[r²SCAN] Cu2In in Cmcm: mean density of states in a window of roughly ±0.2 eV centred on EF = 0.272 states/eV per atom
[HSE] fischesserite (Ag3AuSe2): calculated maximum bandgap in the neighbourhood of the Fermi energy = 0.923 eV, calculated HOMO-LUMO energy gap ΔEHL = 0.923 eV [lab value: band gap 0.9 eV (powder, diffuse reflectance)]
[HSE12] perovskite CuSeO3 in Pnma: calculated HOMO-LUMO energy gap ΔEHL = 3.999 eV, maximum local spin moment = 0.782 Bohr magnetons [lab value: CuSeO3 (monoclinic, P21/c): ordered moment 0.46 μB (for Cu, 1.5 K, neutron diffraction)]
[SG4] Zn2ZrGe2 in Cmcm (remark: doubtful: it includes the strain energy of another functional's geometry): E_form = -0.43 eV/atom
[r2SCAN+SOC] HfPdCu(1 1 0) slab in I4mm, 11.9 Å thick: mean density of states in a window of roughly ±0.2 eV centred on EF = 0.485 states/eV per atom
[GGA-PBEsol] SnSe3 in P21/m, (100) surface, 11.2 Å film: E_vac − E_VBM = 4.72 eV
[HSE] monoclinic CaGe2O5, C substitutional on Ge (6-fold site), substitution level 1/8: calculated maximum bandgap in the neighbourhood of the Fermi energy = 4.109 eV, calculated HOMO-LUMO energy gap ΔEHL = 4.109 eV
[HSE] Sr2AsI, (11-20) thin film, ≈9-Å-thick layer with the outermost As substituted by N, indices in the ordered crystal's lattice basis: electron affinity (EA) = 1.41 eV
[TASK] ZnGaNO in Pca21, Se substitutional on N, substitution level 1/8: calculated maximum bandgap in the neighbourhood of the Fermi energy = 2.260 eV, calculated HOMO-LUMO energy gap ΔEHL = 0.000 eV
[GGA-PBEsol] Mg6AuGa in I4/mmm: average volume per atom = 19.9 A^3/atom
[GGA-PBEsol] ScTi2N2 in Immm: mean density of states in a window of roughly ±0.2 eV centred on EF = 0.533 states/eV per atom
[r²SCAN] La3B2N4(1 0 0) slab in Immm, 3.6 Å thick: mean density of states in a window of roughly ±0.2 eV centred on EF = 0.426 states/eV per atom